Simulation summary

Q: What does GGA-PBEsol give for BaSrZn4In2Ga2 [Amm2] (on the lattice of BaSrMg4In2Ga2) (remark: without LO-TO splitting)?
A: The highest optical phonon frequency at Γ is 150 cm-1.

Q: What does r²SCAN give for tetragonal CsKRb2Li4Te4 [I4mm, tetragonal] (-0.75% biaxial strain in the (001) plane)?
A: The strain component in the direction normal to (001) is 0.714 %.

Q: What does PET-OMat-S (machine-learned potential) give for orthorhombic ordered Ga0.125Al0.875N [Cmmm, orthorhombic] (-2% biaxial strain in the (001) plane)?
A: The lattice thermal conductivity (κ_xx + κ_yy + κ_zz)/3 at 300 K is 34.25 W/(m·K) and the isotopically pure lattice thermal conductivity κ_pure at 300 K, averaged over x, y and z is 34.41 W/(m·K).

Q: What does DFT-LDA give for hexagonal zirconium monoxide?
A: The E_f is -3.1 eV atom⁻¹.

Task: estimate the PET-OMat-S (machine-learned potential) result for LaPt4Zn2 [I4/mmm] (remark: without LO-TO splitting).
Answer: highest optical phonon frequency at Γ 197 cm-1

Task: estimate the r²SCAN result for cubic GeN2 [Pa-3, cubic] (on the lattice of SiN2).
Answer: avg. NN distance r_NN 1.575 Å and average distance from the Ge site to its 6 nearest neighbors 1.902 Å

Task: estimate the DD-r2SCANH result for orthorhombic Sr2SiO4 (strontium orthosilicate) [Fddd, orthorhombic].
Answer: calculated bandgap 7.5 eV

Task: estimate the GGA-PBEsol result for Zr4PbGe [Imma].
Answer: DOS within ~0.4 eV of E_F 0.752 states/eV per atom

Task: estimate the GGA-PBEsol result for monoclinic MgZnSn2Se3Te [Cm, monoclinic].
Answer: mean separation ⟨d⟩ between magnesium and its 6 closest neighbors 2.928 Å and mean separation ⟨d⟩ between zinc and its 6 closest neighbors 2.901 Å

Task: estimate the HSE result for monoclinic Ag3Tl3TeSe5 [Cm, monoclinic] (remark: doubtful: it includes the strain energy of another functional's geometry).
Answer: enthalpy of mixing ΔH_mix from the R-3m end members AgTlSe2 and AgTlTe2 4.052 meV atom⁻¹

Q: What does GGA-PBEsol give for rhombohedral ordered Hg0.25Zn0.75S [R3m, rhombohedral] (remark: doubtful)?
A: The lattice thermal conductivity κ_L along c at 300 K is 1.244 W/(m·K).

Task: estimate the RS-DDH result for monoclinic Al3SbS4Se2 [Cm, monoclinic].
Answer: calculated smallest direct gap 3.496 eV

Q: What does HSE12 give for AgAlS2 [P3m1] (-2.4% biaxial strain in the (11-20) plane)?
A: The calculated smallest direct gap is 3.452 eV.
As measured, unstrained AgAlS2 (I-42d) has a band gap of 3.13 eV (single crystal, room-temperature gap).

Q: What does HSE give for orthorhombic TaPt [Pmma, orthorhombic] (+2% uniaxial strain along [001])?
A: The average volume per atom is 16 Å3/atom.

Task: estimate the DFT-LDA result for monoclinic Ga2SSe2 [Cm, monoclinic].
Answer: calculated bandgap 0.4 eV

Q: What does PBEsol on HSE06 bands with spin–orbit coupling give for 2H-silicon carbide (-1.5% uniaxial strain along [0001])?
A: The electron mobility (directional average, 300 K) is 1624 cm2/V·s, the μ_e along the stress axis at 300 K is 2073 cm2/V·s, the average electron mobility perpendicular to the stress at 300 K is 1399 cm2/V·s, the orientation-averaged mobility of holes at 300 K is 202.2 cm2/V·s, the longitudinal hole mobility μ_h (along the stress, T = 300 K) is 343.3 cm2/V·s and the μ_p (⊥ stress, avg., 300 K) is 131.7 cm2/V·s.
In experiments on unstrained SiC (4-layer polytype, P63mc), the electron mobility is 900 cm²/(V s) (300 K, handbook's upper value for pure samples). In experiments on unstrained SiC (6-layer polytype, P63mc), the hole mobility is 90 cm²/(V s) (300 K, handbook's upper value for pure samples).

Q: What does r²SCAN give for wurtzite CdS [P63mc] (+2% uniaxial strain along [0001])?
A: The average volume per atom is 26 Å3/atom.
Experimentally, unstrained CdS (P63mc) has a volume of 25.12 Å³/atom (diffraction).

Q: What does PBEsol+DMFT give for cubic Sr2RuBO6 [Fm-3m, cubic] (remark: not the ground state)?
A: The largest screened d-shell local moment in the paramagnetic phase is 2.251 μ_B and the largest instantaneous d-shell moment m_inst is 2.596 μ_B.

Task: estimate the AM05 result for ZrNi6Al [P4/mmm] (at 16 GPa).
Answer: DOS within ~0.2 eV of E_F 0.678 states/eV per atom

Q: What does r2SCANh+SOC give for hexagonal CsICl2 (caesium dichloroiodide) [P6_3/mmc, hexagonal] (on the lattice of RbICl2)?
A: The calculated smallest direct gap is 3.104 eV.

Task: estimate the PET-MAD-S 1.6 (machine-learned potential) result for ZnHg3S2Te2 [R3m] (on the lattice of CdHg3S2Te2).
Answer: lowest zone-centre optic mode frequency (negative when imaginary) 13.27 cm-1

Q: What does HSE give for hcp cadmium metal (-0.75% uniaxial strain along [11-20]) (remark: doubtful)?
A: The average Fermi velocity is 13.21 10⁵ m/s.

Q: What does r²SCAN give for tetragonal MnBeGeSiAs4 [I-4, tetragonal]?
A: The density is 4.537 g/cm3, the avg. NN distance r_NN is 2.349 Å, the cell length a is 5.548 Å, the unit cell dimension c is 11.04 Å, the mean separation ⟨d⟩ between beryllium and its 4 closest neighbors is 2.298 Å and the mean separation ⟨d⟩ between manganese and its 4 closest neighbors is 2.489 Å.

Q: What does LAK give for tetragonal TiCoPtGa [I-4m2, tetragonal] (at 4 GPa)?
A: The DOS within ~0.2 eV of E_F is 0.185 states/eV per atom and the average Fermi velocity is 3.355 10⁵ m/s.

Q: What does GGA-PBEsol give for monoclinic Al3BNP3 [Cm, monoclinic] (at 2 GPa) (remark: without LO-TO splitting)?
A: The highest optical phonon frequency at Γ is 736 cm-1.

Task: estimate the HSE result for orthorhombic CrB (chromium monoboride) [Pnma, orthorhombic].
Answer: average volume per atom 8 Å3/atom
When CrB (Cmcm) is measured, the volume is 8.55 Å³/atom (diffraction).

Task: estimate the r2SCAN+SOC result for trigonal BeZn2Te3 [P3m1, trigonal] (at 2 GPa).
Answer: average volume per atom 26 Å3/atom

Task: estimate the HSE result for monoclinic TaPt5 [C2/m, monoclinic] (+3% biaxial strain in the (001) plane).
Answer: calculated bandgap 0.0 eV

Q: What does HSE give for D019 Ti3Ga?
A: The average volume per atom is 16 Å3/atom.
In experiments on it, the volume is 16.54 Å³/atom (diffraction).

Task: estimate the GAM result for orthorhombic ZrGeO4 (zirconium germanate) [Cmmm, orthorhombic] (-1.5% biaxial strain in the (001) plane) (remark: without LO-TO splitting).
Answer: highest optical phonon frequency at Γ 766 cm-1
When unstrained ZrGeO4 (I41/a) is measured, the highest zone-centre phonon is 802 cm⁻¹ (powder, Raman spectroscopy).

Task: estimate the PET-OMat-S (machine-learned potential) result for cubic LaAg5 [F-43m, cubic].
Answer: speed of sound (longitudinal, polycrystalline) 3.358 km/s, transverse wave speed c_T in a polycrystalline solid 1.510 km/s and elastic-constant Debye temperature T_D 183.9 K

Task: estimate the r²SCAN result for orthorhombic Ag4Al [Immm, orthorhombic] (remark: without LO-TO splitting).
Answer: highest optical phonon frequency at Γ 210 cm-1